LaCuGa2 (space group R-3m) by DFT (r2SCAN) → resistivity at 300 K 23.8 μΩ cm
Ba4 Hf3 O10 (space group I4/mmm) by DFT (PBEsol) (remark: doubtful) → hole mass (harmonic mean over directions) 1.464 m_e
C2 Ta1 Ti3 (space group R-3m) by DFT-LDA → volume 12.8 Å³ per atom
Ba2AlBiO6 (space group Fm-3m) by hybrid DFT (HSE06) → mean electron mass 0.19 electron masses
Cl4 Cs2 Rb1 Tl1 (space group I4/mmm) by DFT (PBEsol) → mean electronic relative permittivity 2.884, long-wavelength refractive index (mean over directions) 1.698, birefringence (extraordinary less ordinary index) -0.016
Ga1 H1 Na1 (space group R-3m) by MACE-MPA-0 (machine-learned potential) → shear modulus (Hill average) 17.38 GPa, Young's modulus (Hill average) 43.76 GPa, elastic constant C11 55.23 GPa, elastic constant C12 22.46 GPa, elastic constant C13 19.07 GPa, elastic constant C33 43.32 GPa
gupeiite (triiron silicide), -2.4% uniaxial strain along [001], other dimensions held by DFT (PBEsol) (remark: without LO-TO splitting) → top optical phonon 367 cm⁻¹
As3 Ga3 In1 N1 (space group Pm), +1.2% uniaxial strain along [001] by DFT (r2SCAN) → energy relative to the unstrained cell 1.174 meV/atom, uniaxial stress, positive in tension 1.518 GPa
wurtzite gallium phosphide (space group P6$_3$mc), -0.75% biaxial strain in the (10-10) plane by PET-OMat-S (machine-learned potential) → energy relative to the unstrained cell 1.210 meV/atom, mean in-plane stress, positive in tension -1.253 GPa
Ga1 N5 Sc4 (space group I-4) by DFT-LDA → hole mass (harmonic mean over directions) 2.579 m_e
MoHf2C3 (space group P3m1) by hybrid DFT (HSE06) → lowest optical phonon at the zone centre (negative if imaginary) 58.95 cm⁻¹
Ta2MnVPt4 (space group Cmmm) by DFT (r2SCAN) → mean distance from V to its 12 nearest neighbours 2.778 Å
La3 Mg2 Sn1 (space group Cmmm) by DFT (PBEsol) (remark: without LO-TO splitting) → top optical phonon 198 cm⁻¹
Y6P3TeSe2 (space group C2/m) by DFT (PBEsol) → bulk modulus 84 GPa
Cu1 H3 Ni1 (space group Pm-3m) by RPA@r2SCAN → energy of formation 0.27 eV per atom
V3ZrS5Te3 (space group P3m1) by rVV10 → volume 22.3 Å³ per atom
FeSi$_2$ (iron disilicide) (space group Fm-3m), +3.6% biaxial strain in the (001) plane, other dimensions held by hybrid DFT (HSE06) (remark: doubtful: differences from other cells or methods may come from unequal k-meshes, smearings or other settings) → lowest optical phonon at the zone centre (negative if imaginary) 203.7 cm⁻¹
Ge1 O4 Si1 (space group P1) by DFT (PBEsol) → volume 13.2 Å³ per atom
Ba4SnSiSe8 (space group Pm) by DFT (PBEsol) → lowest optical phonon at the zone centre (negative if imaginary) 13.00 cm⁻¹, mean electronic relative permittivity 6.244, long-wavelength refractive index (mean over directions) 2.499
Ba8 P1 Sb3 (space group Amm2) by DFT-LDA (remark: doubtful: it includes the strain energy of another functional's geometry) → energy of formation -0.87 eV per atom
Cs1 H1 Sn1 (space group Ama2) by DFT (PBEsol) → bulk modulus 13 GPa
C1 Ge1 Si2 (space group P6$_3$mc), -1.5% biaxial strain in the (0001) plane by DFT (PBEsol) → resistivity at 300 K 38.4 μΩ cm
GeSe (germanium selenide) (space group P3m1), on the lattice of GeS by r2SCAN+rVV10 → mean distance to the nearest neighbour 2.490 Å, mean distance from the Se site to its 3 nearest neighbours 2.490 Å
Al1 Ca2 In3 O8 (space group Pm) by MACE-MPA-0 (machine-learned potential) → volume 13.5 Å³ per atom
KNa3Cu2As2 (space group Pm) by DFT (r2SCAN) → highest zone-centre vibration of the computed cell 291.1 cm⁻¹, energy of mixing from Na2CuAs and K2CuAs in the Cmcm structure 24.13 meV/atom
chalcopyrite silver gallium selenide by PBE0 → theoretical smallest direct gap 2.023 eV [measured: band gap = 1.83 eV (direct)]
As1 In3 P1 Sb1 (space group Cm) by DFT (r2SCAN) → energy of formation -0.31 eV per atom
Ni1 Sc1 Y1 Zn1 (space group F-43m) by DFT (r2SCAN) → volume 18.9 Å³ per atom
Rh (rhodium) (space group I4/mmm) by DFT (r2SCAN) → theoretical band gap 0.00 eV [measured: Rh (phase not stated): band gap = 0 eV (a metal, no gap)]
In2 N7 Sc3 Y2 (space group R3m), -3% biaxial strain in the (0001) plane by r2SCAN+D3(BJ) → theoretical smallest direct gap 1.341 eV
Sn5Ge2Si3 (space group R3m), at 2 GPa by DFT (r2SCAN) → density of states within about 0.2 eV of the Fermi level 0.125 states/eV per atom
rocksalt titanium nitride (space group Fm-3m) by DFT (PBEsol) → volume 9.3 Å³ per atom [measured: volume = 9.49 Å³/atom (diffraction)]